CrLiSe2 in #62 by DFT-r2SCAN => calculated band-gap energy 1.14 eV
BiO6Sr2Ta in #87 by DFT-HSE06 => calculated smallest direct gap 3.72 eV
Cl3LiV in #194 by r²SCAN+U+rVV10 => density 1.89 g cm⁻³, formation energy with respect to competing phases 152 meV/atom
rubidium ferrite in #227 by DFT-r2SCAN => density 3.85 g cm⁻³, formation energy with respect to competing phases 75 meV/atom, cohesive energy Ec 4.48 eV/atom
AsGdLaTe in #11 by DFT-PBE => ΔEf -1.59 eV/atom
β-copper(I) tetraiodomercurate(II) in #121 by DD-RSH-CAM with spin-orbit coupling => calculated energy by which the lowest direct gap exceeds the band gap with the DD-RSH-CAM functional 0.00 eV
KP2Pd2 in #123, NSP calculation by r²SCAN+rVV10 => density 5.97 g cm⁻³, cohesive energy Ec 3.88 eV/atom, density of states at the Fermi level 0.567 per eV per atom
Al2B3Mn3O12 in #230 by r²SCAN+U => density 4.47 g cm⁻³, formation energy with respect to competing phases 131 meV/atom
Br2Cu3O4Tl4 in #123 by r²SCAN+rVV10 => density 7.57 g cm⁻³, formation energy with respect to competing phases 77 meV/atom, cohesive energy Ec 3.52 eV/atom, density of states at the Fermi level 0.11 per eV per atom
Ni3B in Pnma by DFT-PBE => mean atomic volume 9.5 Å3/atom [experimental value: volume 9.48 Å³/atom (293 K, diffraction)]
La3MgN in Pm-3m by DFT-r2SCAN => net magnetic moment μ 0.00 Bohr magnetons per atom
HgCdSb2 in P212121 by DFT-r2SCAN => ΔEf -0.04 eV/atom
Al2O6Re in #162 by DFT-r2SCAN => maximum magnetic moment on an individual atom 0.52 μB, μ_0M_s 0.14 T, absolute spin polarisation at the Fermi level 100 %, energy by which FM order is favored over the best competing order 27 meV per magnetic atom
Al2Li2NbRe in #129 by DFT-r2SCAN => ΔEf -0.25 eV/atom
C3HN2Br2 in P-1, no spin by r²SCAN+D4 => ΔEf 0.26 eV/atom
F6LiPa in #225 by DFT-r2SCAN => calculated smallest direct gap 4.98 eV
BeC4Sc2Ti in #71 by DFT-r2SCAN => density 3.90 g cm⁻³, cohesive energy Ec 6.40 eV/atom, density of states at the Fermi level 0.17 per eV per atom
iron vanadate in #109 by r²SCAN+U => largest altermagnetic band splitting 0.62 eV, average altermagnetic (AM) splitting of opposite-spin bands 0.107 eV, energy gain of the most stable altermagnetic configuration over the lowest non-altermagnetic one 26.4 meV per magnetic atom
Cs3F6Mo in #162 by DFT-PBE => mean atomic volume 32.6 Å3/atom
Fe4Mo3O13 in #1 by r²SCAN+U => mean atomic volume 25.1 Å3/atom
NaEuO2 in R-3m by r²SCAN+rVV10 => density 6.02 g cm⁻³, formation energy with respect to competing phases -96 meV/atom, cohesive energy Ec 4.93 eV/atom
CaMnO2 in #166 by r²SCAN+U => calculated smallest direct gap 3.39 eV
CClLaN2 in #11 by DFT-PBE => mean atomic volume 16.3 Å3/atom [experimental value: volume 15.92 Å³/atom (diffraction)]
FeNaO8Se2 in #12 by DFT-PBE => density 3.50 g cm⁻³, cohesive energy Ec 3.95 eV/atom